We ran PET-MAD-S 1.6 (machine-learned potential) on monoclinic Si₄Ge₂CSn (space group No. 6) and found that its enthalpy of formation is 0.28 eV/atom.

When rhombohedral Ga₂Al₂PAs₃ (space group No. 160) is calculated with MACE-MPA-0 (machine-learned potential), the enthalpy of formation is -0.43 eV/atom.

When rock salt hafnium carbide (space group No. 225) is calculated with GGA-PBEsol (remark: doubtful: it includes the strain energy of another functional's geometry), the enthalpy of formation is -0.99 eV/atom. Experimentally, it has a formation enthalpy of -208 kJ/mol (298 K).

When titanium nitride is calculated with LDA, the enthalpy of formation is -2.27 eV/atom. In experiments on it, the formation enthalpy is -338.1 kJ/mol, or -1.752 eV/atom (cubic, 298 K).

We ran revPBE on PdNiAl3 (space group P3m1) (remark: doubtful: it includes the strain energy of another functional's geometry) and found that its enthalpy of formation is -0.62 eV/atom.

When trigonal NaLi₅ (space group No. 164) is calculated with GGA-PBEsol, the enthalpy of formation is 0.03 eV/atom.

We ran AM05 on monoclinic Ga₆Sb₄AsP (space group No. 8) (remark: doubtful: it includes the strain energy of another functional's geometry) and found that its enthalpy of formation is -0.19 eV/atom.

We ran SevenNet-0 (machine-learned potential) on rhombohedral ordered Si₂.₅Ge₀.₅N₄ (space group No. 166) and found that its enthalpy of formation is -0.78 eV/atom.

When a two-dimensional (2D) nanosheet of tetragonal iron(II) telluride (space group No. 129) (1-layer) is calculated with PBE+D3(BJ), the enthalpy of formation is 0.06 eV/atom.

We ran LDA on rhombohedral strontium subnitride (space group No. 166) (remark: doubtful: it includes the strain energy of another functional's geometry) and found that its enthalpy of formation is -0.80 eV/atom.

We ran PET-OMat-S (machine-learned potential) on FePtPdNi (space group Pmmm) and found that its enthalpy of formation is -0.15 eV/atom.

When a two-dimensional (2D) nanosheet of beta-gallium selenide (1-layer) is calculated with PBE+D3(BJ), the enthalpy of formation is -0.50 eV/atom.

We ran LDA on monoclinic In₃Al₂GaS₃Se₃ (space group No. 8) (remark: doubtful: it includes the strain energy of another functional's geometry) and found that its enthalpy of formation is -0.61 eV/atom.

We ran PBE+D4+SOC on In2GaAlS6 (space group R3) and found that its enthalpy of formation is -0.80 eV/atom.

When a sheet of Sn3GeS2Se6 is calculated with GGA-PBE (remark: doubtful: it includes the strain energy of another functional's geometry), the enthalpy of formation is -0.28 eV/atom.

When SbPO5 (space group C2/c) is calculated with LDA (remark: doubtful: it includes the strain energy of another functional's geometry), the enthalpy of formation is -2.13 eV/atom.

When CdCl2-type nickel(II) iodide (space group No. 166) is calculated with rev-vdW-DF2 (remark: not the ground state), the enthalpy of formation is -0.41 eV/atom. In the lab, it shows a formation enthalpy of -22.4 kcal/mol (298 K).

When rhombohedral ZnGePAs (space group No. 160) is calculated with LDA (remark: doubtful: it includes the strain energy of another functional's geometry), the enthalpy of formation is -0.13 eV/atom.

When rhombohedral In₇P₂As₅ (space group No. 160) is calculated with PET-OMat-S (machine-learned potential), the enthalpy of formation is -0.23 eV/atom.

We ran SevenNet-0 (machine-learned potential) on tetragonal Na₂PdH₄ (space group No. 139) and found that its enthalpy of formation is -0.29 eV/atom.

When hexagonal KCoNiIn₉ (space group No. 187) is calculated with GGA-PBE, the enthalpy of formation is -0.10 eV/atom.

We ran rSCAN on cubic W₃Re (space group No. 223) (remark: doubtful: it includes the strain energy of another functional's geometry) and found that its enthalpy of formation is 0.04 eV/atom.

We ran GGA-PBEsol on monoclinic Hf₂TiC₃ (space group No. 10) and found that its enthalpy of formation is -0.95 eV/atom.

We ran GGA-PBE on hexagonal FeCoSn₂ (space group No. 191) and found that its enthalpy of formation is -0.04 eV/atom.